Simulation summary

With DFT (r2SCAN), we obtain for Cd8S6SeTe (R3m) (+1% uniaxial strain along [0001]) an average lateral strain of -0.302 %.
Calculations on orthorhombic Nb₂Ru₂CN₂ (Imm2) with hybrid DFT (HSE06) yield an electronic DOS in a window of about ±0.2 eV centered on the Fermi energy of 0.183 states/eV per atom.
Calculations on rhombohedral Ba₂CuAl₂ (R3̄m) with MACE-MPA-0 (machine-learned potential) yield an average volume per atom of 34 Å³/atom.
With DFT (PBEsol), we obtain for rhombohedral calcium zirconium oxide (R3̄c) an average volume per atom of 13 Å³/atom. In experiments on CaZrO3 (Pm-3m), the volume is 12.99 Å³/atom (diffraction).
Calculations on tetragonal BaAg₂SiSe₄ (I4̄2m) (+1% (001) biaxial strain) with PET-OMAD-S (machine-learned potential) yield an average volume per atom of 25 Å³/atom.
Calculations on NbRuMo4 (Cmm2) with OFR2 yield an electronic DOS in a window of about ±0.2 eV centered on the Fermi energy of 1.010 states/eV per atom.
With DFT (PBEsol), we obtain for HgMn3S2Te2 (R3m) (remark: not the ground state; without LO-TO splitting) a highest phonon wavenumber at q = 0 (without LO–TO splitting) of 309 cm⁻¹.
Calculations on tetragonal Ti₄Ag (I4/mmm) with DFT (r2SCAN) (remark: doubtful) yield a resistivity ρ at 300 K of 156 μΩ·cm.
Calculations on tetragonal CrRh₄ (I4/m) (under uniaxial strain of +1% in the [100] direction) with DFT (PBEsol) (remark: without LO-TO splitting) yield a highest phonon wavenumber at q = 0 (without LO–TO splitting) of 230 cm⁻¹.
Calculations on rhombohedral PbIn₄P₄Se (R3m) with hybrid DFT (HSE06) yield a density of 5.164 g cm⁻³, a ⟨dNN⟩ of 2.603 Å, an a of 4.216 Å, a c lattice constant of 54.49 Å and a ⟨dNN⟩ (Pb site, 4-fold coordination) of 2.909 Å.
With DFT (r2SCAN), we obtain for monoclinic Cs₂ThI₂Br₄ (C2/m) (remark: doubtful) a harmonic average of the effective mass of holes over crystal directions of 2.126 m0.
With SevenNet-0 (machine-learned potential), we obtain for monoclinic Sr₂CdAgIn₂ (Cm) an average volume per atom of 29 Å³/atom.
Calculations on orthorhombic HfNi₅ (Cmmm) with hybrid DFT (HSE06) yield an average volume per atom of 12 Å³/atom.
With DFT (PBEsol), we obtain for MoCd4 (Im-3m) a magnetic moment of 0.4 Bohr magnetons per atom.
Calculations on rhombohedral Pb₃Sn₂S₄Se (R3m) (-1.6% (0001) biaxial strain) with PET-OMAD-S (machine-learned potential) yield an average volume per atom of 25 Å³/atom.
Calculations on tetragonal Li₆S₂Se (I4/mmm) (-1.5% (001) biaxial strain) with DFT (PBEsol) yield a calculated band gap of 2.9 eV.